r2SCAN predicts that NiSi₂P₃ in Imm2, no. 44 (+3% strain applied along the [001] axis) has a lattice constant a of 3.471 angstrom, a unit-cell parameter b of 10.97 angstrom, a lattice parameter c of 5.444 angstrom, a ρ_calc of 3.329 g/cm3, a mean nearest-neighbor separation of 2.220 angstrom and a shortest bond length from Si to its first coordination sphere of 2.261 angstrom. In the lab, NiSi2P3 (Imm2) shows a = 3.505, b = 11.071, c = 5.307 Å (X-ray diffraction, on the paper's own axes). r2SCAN gives NiCu₄ in I4/mmm, no. 139 a lattice constant a of 2.514 angstrom, a lattice parameter c of 17.76 angstrom, a ρ_calc of 9.255 g/cm3 and a mean nearest-neighbor separation of 2.496 angstrom.